First-principles data

r²SCAN+rVV10 gives KTl2Br4 (P2/m) a Vzz(K) of -0.87 ×10²¹ V/m², a ηQ(K) of 0.16, an absolute value of the nuclear quadrupole coupling constant of potassium of 1.28 MHz and a frequency of the uppermost K NQR line of 0.641 MHz. DFT (r2SCAN) predicts that CsAc(TeO3)2 (C2/c, monoclinic) has a Vzz(Cs) of -11.4 ×10²¹ V/m², a ηQ(Cs) of 0.30, an absolute value of the nuclear quadrupole coupling constant of cesium of 0.949 MHz, a frequency of the uppermost Cs NQR line of 0.202 MHz, a Vzz(Ac) of 20.5 ×10²¹ V/m² and a ηQ(Ac) of 0.85. DFT (r2SCAN) gives Bi5In2O12 (C2/m, monoclinic) a Vzz(In) of 4.28 ×10²¹ V/m², a ηQ(In) of 0.01, an absolute value of the nuclear quadrupole coupling constant of indium of 79.9 MHz and a frequency of the uppermost In NQR line of 13.3 MHz. DFT (r2SCAN) predicts that ZnO (Pm-3n) has a Vzz(Zn) of -5.26 ×10²¹ V/m², a ηQ(Zn) of 0.00, an absolute value of the nuclear quadrupole coupling constant of zinc of 15.5 MHz, a frequency of the uppermost Zn NQR line of 4.65 MHz, a Vzz(O) of 0.94 ×10²¹ V/m² and a ηQ(O) of 0.00. Experiment gives ZnO (P63mc) a quadrupole coupling of 2.406 MHz (for Zn, for ⁶⁷Zn, at 296 K, by nuclear magnetic resonance, on a single crystal). DFT (r2SCAN) predicts that LaCr4C4 (I4/m) has a Vzz(La) of 10.1 ×10²¹ V/m², a ηQ(La) of 0.37, an absolute value of the nuclear quadrupole coupling constant of lanthanum of 50.5 MHz, a frequency of the uppermost La NQR line of 10.7 MHz, a Vzz(Cr) of -1.75 ×10²¹ V/m² and a ηQ(Cr) of 0.64. r²SCAN+rVV10 gives C2H8Br3CdN (P21/c, monoclinic) a Vzz(N) of -1.19 ×10²¹ V/m², a ηQ(N) of 0.99, an absolute value of the nuclear quadrupole coupling constant of nitrogen of 0.587 MHz, a frequency of the uppermost N NQR line of 0.585 MHz, a Vzz(Cd) of 3.55 ×10²¹ V/m² and a ηQ(Cd) of 0.35. DFT (r2SCAN) predicts that Fr2RaZn3F12 (R-3m) has a Vzz(Fr) of -12.3 ×10²¹ V/m², a ηQ(Fr) of 0.00, a Vzz(Ra) of 9.69 ×10²¹ V/m², a ηQ(Ra) of 0.00, a Vzz(Zn) of 2.19 ×10²¹ V/m² and a ηQ(Zn) of 0.83. r²SCAN+rVV10 gives In4Ga2Bi3 (P-1) a Vzz(Ga) of -5.80 ×10²¹ V/m², a ηQ(Ga) of 0.71, an absolute value of the nuclear quadrupole coupling constant of gallium of 24.0 MHz and a frequency of the uppermost Ga NQR line of 12.9 MHz.